DFT-r2SCAN gives CsBe2H5 (C2) a net spin moment of 0.00 μB per atom.
DFT-r2SCAN gives Ba2TaO3N (I4mm) a heat of formation of -2.67 eV atom⁻¹.
DFT-r2SCAN predicts that NaYbLuF6 (P3) has a V/N of 12.1 Å³ per atom.
DFT-r2SCAN predicts that Li5FeN2 (P6/mmm) has a net spin moment of 0.00 μB per atom.
DFT-PBE predicts that FeTiTa2O8 (P2) has a ρ of 7.25 g/cm^3, a decomposition energy (negative if stable) of 50 meV per atom and an energy of cohesion of 6.84 eV atom⁻¹.
r2SCAN+rVV10 predicts that MnAlSb2O6 (P-1) has a heat of formation of -2.07 eV atom⁻¹.
DFT-PBE predicts that CaMgZn (Pnma) has a shear modulus of elasticity of 16 GPa and an E of 42 GPa.
HSEsol gives Cu2MgSnSe4 (I-42m) a calculated band-gap energy of 1.04 eV.
diffusion Monte Carlo on cohesion (with LDA's fixed nodes, against r2SCAN+rVV10) predicts that antifluorite lithium telluride (Fm-3m) has a DMC correction to the cohesive energy of 0.01 eV atom⁻¹.
DD-r2SCANH with spin-orbit coupling predicts that Li2SnTeO6 (Pnn2) has a calculated band-gap energy of 5.69 eV. Experimentally, it has a band gap of 4.0 eV.
r2SCAN+U gives Mo2SiO4 (Fddd) a ρ of 5.47 g/cm^3 and a decomposition energy (negative if stable) of 201 meV per atom.
r2SCAN+U predicts that Fe3TiO6 (P1) has a ρ of 4.89 g/cm^3.
DFT-HSE06 predicts that Bi3SbI2Br2 (Cm) has a calculated minimum direct band gap of 1.08 eV.
r2SCAN+rVV10 predicts that CoMnS2 (Pna2_1) has a ρ of 3.83 g/cm^3, a decomposition energy (negative if stable) of 19 meV per atom and an energy of cohesion of 4.43 eV atom⁻¹.
DFT-HSE06 predicts that TiTcS2Br2 (Imm2) has a calculated band-gap energy of 1.51 eV.
DFT-r2SCAN predicts that NbSn2 (Fddd) has a bulk modulus B0 of 104 GPa.